Computed values

compound & space group & system & functional & remark & CBM depth below vacuum [eV] & measured \\
\hline
hexagonal ordered Si$_{0.5}$Ge$_{0.5}$ & P$\bar{6}$m2 & (0001) surface plane, hydrogen-terminated film, 19.4 Å thick & HSE06@PBE & - & 3.43 & - \\
NY & - & (001)-oriented film, with a thickness of about 15 Å & GGA-PBEsol & - & 3.20 & - \\
stishovite (O$_{2}$Si) & P4$_{2}$/mnm & (001) surface plane, 4.0-Å-thick slab & GGA-PBE & - & 5.05 & O2Si (amorphous): electron affinity = 0.9 eV (300 K, approximate) \\
alpha-GeSe & Pnma & sheet, 4 layers & HSE06@PBE & - & 3.47 & GeSe (Pnma): electron affinity = 4.27 eV (ionisation energy less the band gap) \\
monoclinic Al$_{4}$As$_{2}$PSb & Cm & (010) surface plane, 4.1-Å-thick slab & LDA & - & 3.98 & - \\
GeBi2S2Te2 & R3m & sheet, 1 layer & rev-vdW-DF2 & doubtful & 5.06 & - \\
rock-salt CaSe & Fm$\bar{3}$m & (110) surface plane, 6.2-Å-thick slab & MS2 & - & 2.55 & CaSe (Fm-3m): electron affinity = 2.32 eV (temperature dependence of conductivity and thermionic emission) \\
zinc-blende AlP & - & (110) surface plane, 7.7-Å-thick slab & r²SCAN+D3(BJ) & - & 4.35 & - \\
rhombohedral BiSbSnTe$_{4}$ & R3m & ultrathin sheet, 2-layer stack & HSE & doubtful & 4.27 & - \\
bronze-phase O$_{2}$Ti & - & (110) surface plane, 3.6-Å-thick slab & GGA-PBE & - & 4.31 & O2Ti (phase not stated): electron affinity = 4.8 eV (single crystal, (110) face, derived from measured work function minus bulk Fermi level depth, UPS and conductivity) \\
trigonal ordered AlAs$_{0.5}$P$_{0.5}$ & P3m1 & (11$\bar{2}$0) surface plane, 11.9-Å-thick slab & GGA-PBE & - & 3.87 & - \\
α-F$_{2}$Pb & Pnma & (010) surface plane, 7.7-Å-thick slab & r²SCAN & - & 1.89 & - \\
monoclinic BiCl$_{4}$Li & C2/m & ultrathin sheet, 2-layer stack & PBE+D3 & - & 4.37 & - \\
tetragonal Cs$_{2}$HgO$_{2}$ & I4/mmm & (110) surface plane, 9.6-Å-thick slab & HSE06@PBE & - & 1.33 & - \\
W2Se3S & Cm & sheet, 1 layer & RPBE & doubtful & 3.49 & - \\
trigonal AsCd$_{2}$Cl & P3m1 & (11$\bar{2}$0) surface plane, 4.4-Å-thick slab & GGA-PBEsol & - & 3.84 & - \\